First-principles data

| formula | symmetry | case | theory | result | measured |
|---|---|---|---|---|---|
| Be3Zn3S4Se2 | Cm, no. 8 | - | PBE | hole mass (harmonic mean over directions) 0.426 m_e; shear modulus (Hill average) 41.57 GPa; Young's modulus (Hill average) 105.1 GPa | - |
| ordered In0.5Ga0.5Se | R3m, no. 160 | - | HSE06 | theoretical widest gap near the Fermi level 1.109 eV; theoretical gap between filled and empty levels 1.109 eV | - |
| rock-salt SrO | - | (001) slab, slab thickness = 7.8 Å | PBE | surface energy 0.5 J/m2 | - |
| Ir2B3 | C2/m | (100) surface, 15.7 Å film | PBE | theoretical band gap 0.0 eV | - |
| vacancy-ordered double perovskite Cs2PtI6 | - | - | HSE06 | theoretical band gap 1.3 eV | optical gap = 1.3 eV (powder, UV-vis-NIR with integrating sphere) |
| hexagonal LiO | P63/mmc, no. 194 | - | PBE+D3(BJ) | electron effective mass 0.92 m_e | - |
| SnSi2Ge3 | P3m1, no. 156 | point defect V_Ge^{×} (next to 4 Si), 24 atoms per supercell, pure elements as reference | PBEsol | formation energy 2.4 eV | - |
| In3P2As | C222, no. 21 | point defect In_i^{×}, 24 atoms per supercell, pure elements as reference | MACE-MPA-0 (machine-learned potential) | formation energy 2.5 eV | - |